{"formula": "Li2Fe2Os2O9", "sg": "P-3c1", "xc": "hybrid DFT (HSE06)", "theoretical smallest direct band-gap energy Eg,dir [eV]": 2.39}
{"formula": "Cs3Ag3Bi2", "sg": "Cmce", "xc": "hybrid DFT (HSE06)", "theoretical smallest direct band-gap energy Eg,dir [eV]": 1.60, "theoretical band gap with SOC [eV]": 1.24}
{"formula": "AlCuMg2Te4", "sg": "#82", "xc": "hybrid DFT (HSE06)", "theoretical smallest direct band-gap energy Eg,dir [eV]": 2.52}
{"formula": "F6Na2Ru", "sg": "#136", "xc": "hybrid DFT (HSE06)", "theoretical smallest direct band-gap energy Eg,dir [eV]": 2.67}
{"formula": "S2Sc", "sg": "#62", "xc": "hybrid DFT (HSE06)", "theoretical smallest direct band-gap energy Eg,dir [eV]": 2.54}
{"formula": "Cs2F6GeMn2Sn", "sg": "#20", "xc": "r2SCANh", "theoretical smallest direct band-gap energy Eg,dir [eV]": 1.76, "ρ [g/cm^3]": 5.15, "ΔE vs. competing phases [meV per atom]": 211}
{"formula": "La2O9Tc3", "sg": "#165", "xc": "r2SCANh", "theoretical smallest direct band-gap energy Eg,dir [eV]": 2.55, "ρ [g/cm^3]": 6.60, "ΔE vs. competing phases [meV per atom]": 30}
{"formula": "Li2C2O4·8H2O", "sg": "P-1", "xc": "hybrid DFT (HSE06)", "theoretical smallest direct band-gap energy Eg,dir [eV]": 5.38}
{"formula": "PdF2", "sg": "P21/c", "case": "no spin", "xc": "DFT (r2SCAN)", "theoretical smallest direct band-gap energy Eg,dir [eV]": 1.03}
{"formula": "Cu2O5Zr", "sg": "#11", "xc": "DFT (r2SCAN)", "theoretical smallest direct band-gap energy Eg,dir [eV]": 0.20}
{"formula": "Zn2PdBr6", "sg": "C2/m", "xc": "optB86b-vdW", "theoretical smallest direct band-gap energy Eg,dir [eV]": 1.37}
{"formula": "BrCuHO", "sg": "#2", "xc": "r2SCAN+rVV10", "theoretical smallest direct band-gap energy Eg,dir [eV]": 1.27}
{"formula": "As3F", "sg": "#147", "xc": "hybrid DFT (HSE06)", "theoretical smallest direct band-gap energy Eg,dir [eV]": 1.45}
{"formula": "FeO2Zn", "sg": "#33", "xc": "r2SCANh", "theoretical smallest direct band-gap energy Eg,dir [eV]": 0.24, "ρ [g/cm^3]": 5.31, "ΔE vs. competing phases [meV per atom]": 92}
{"formula": "BeCu2GeSe4", "sg": "#31", "xc": "r2SCAN+rVV10", "theoretical smallest direct band-gap energy Eg,dir [eV]": 0.35}
{"formula": "ilmenite BiNaO3", "measured": "band gap 2.6 eV", "xc": "hybrid DFT (HSE06)", "theoretical smallest direct band-gap energy Eg,dir [eV]": 2.73, "theoretical band gap with SOC [eV]": 2.66}
{"formula": "O6WZn3", "sg": "#205", "xc": "DFT (r2SCAN)", "theoretical smallest direct band-gap energy Eg,dir [eV]": 2.98}
{"formula": "OZn", "sg": "#194", "measured": "OZn (adamantine, P63mc): band gap 3.3 eV (300 K)", "xc": "hybrid DFT (HSE06)", "theoretical smallest direct band-gap energy Eg,dir [eV]": 2.48}
{"formula": "MoO6Sc2", "sg": "#14", "xc": "DFT (r2SCAN)", "theoretical smallest direct band-gap energy Eg,dir [eV]": 3.00}
{"formula": "MgAl2O4", "sg": "C2221", "xc": "DFT (r2SCAN)", "theoretical smallest direct band-gap energy Eg,dir [eV]": 4.75}
{"formula": "CdO2Ra", "sg": "#140", "xc": "DFT (r2SCAN)", "theoretical smallest direct band-gap energy Eg,dir [eV]": 1.77}
{"formula": "As2GeSr5", "sg": "#2", "xc": "hybrid DFT (HSE06)", "theoretical smallest direct band-gap energy Eg,dir [eV]": 0.18, "ρ [g/cm^3]": 4.07}
{"formula": "Ir2OS3", "sg": "#61", "xc": "r2SCAN+rVV10", "theoretical smallest direct band-gap energy Eg,dir [eV]": 1.26}
{"formula": "bridgmanite (MgSiO3)", "sg": "Pnma", "measured": "MgSiO3 (enstatite, Pbca): band gap 8.8 eV (300 K, normal-incidence specular reflectance)", "xc": "hybrid DFT (HSE06)", "theoretical smallest direct band-gap energy Eg,dir [eV]": 8.04}
{"formula": "Br2CF3OOsTl2", "sg": "#14", "xc": "hybrid DFT (HSE06)", "theoretical smallest direct band-gap energy Eg,dir [eV]": 2.29}
{"formula": "VMoO5", "sg": "P4/n", "measured": "optical gap 0.9 eV (direct allowed extrapolation, lower of two edges, photoacoustic spectroscopy)", "xc": "hybrid DFT (HSE06)", "theoretical smallest direct band-gap energy Eg,dir [eV]": 3.09}
{"formula": "LiCuMgCrO4", "sg": "P2/m", "xc": "r2SCAN+U", "theoretical smallest direct band-gap energy Eg,dir [eV]": 1.98}
{"formula": "CuGaIn2O5", "sg": "#187", "xc": "DFT (r2SCAN)", "theoretical smallest direct band-gap energy Eg,dir [eV]": 0.97}
{"formula": "Ca2O4Si", "sg": "#227", "xc": "hybrid DFT (HSE06)", "theoretical smallest direct band-gap energy Eg,dir [eV]": 4.43}
{"formula": "O6Ru2Sr", "sg": "#62", "measured": "O6Ru2Sr (P-31m): band gap 0.4 eV (single crystal, 10 K, Ru L3 RIXS)", "xc": "hybrid DFT (HSE06)", "theoretical smallest direct band-gap energy Eg,dir [eV]": 1.51}
{"formula": "Ag26O34W7", "sg": "#3", "xc": "hybrid DFT (HSE06)", "theoretical smallest direct band-gap energy Eg,dir [eV]": 1.46, "ρ [g/cm^3]": 7.33, "ΔE vs. competing phases [meV per atom]": 27}
{"formula": "RbScCl3", "sg": "Pnma", "xc": "HSEsol", "theoretical smallest direct band-gap energy Eg,dir [eV]": 1.47, "theoretical band gap with SOC [eV]": 1.38, "ρ [g/cm^3]": 2.97, "ΔE vs. competing phases [meV per atom]": 66}